* fluorite CdF2: r²SCAN+D3(BJ) atomic volume 12.8 Å^3/atom [measured: volume 13.03 Å³/atom (diffraction)]
* InGaSeTe [Ima2, No. 46]: MACE-MPA-0 (machine-learned potential) atomic volume 29.5 Å^3/atom
* CaPt2Cd [Fm-3m, No. 225]: r2SCAN atomic volume 18.9 Å^3/atom
* TiAl [I4_1/amd, No. 141]: PBE atomic volume 16.4 Å^3/atom
* CsTlSnF6 [P3m1, No. 156]: PBEsol atomic volume 18.9 Å^3/atom
* HfMo2Cr [P2/m, No. 10]: PBEsol atomic volume 15.4 Å^3/atom
* alpha-PbO2-type MgF2: PBE atomic volume 11.1 Å^3/atom [measured: MgF2 (P42/mnm): volume 10.73 Å³/atom (diffraction)]
* Mg5HgO6 [C2/m, No. 12]: MACE-MPA-0 (machine-learned potential) atomic volume 10.6 Å^3/atom
* Cs2S3 [Cmc2_1, No. 36], +2% (010) biaxial strain: LDA atomic volume 31.1 Å^3/atom [measured: unstrained Cs2S3 (Cmc21): volume 34.21 Å³/atom (diffraction)]
* HfSi3O8 [C2, No. 5]: PBEsol atomic volume 18.0 Å^3/atom
* Hf3TiN4 [Pm-3m, No. 221]: PBE atomic volume 11.2 Å^3/atom
* HAlO2 [Pa-3], started as P213: PBEsol atomic volume 6.8 Å^3/atom [measured: HAlO2 (Pnma): volume 7.37 Å³/atom (diffraction)]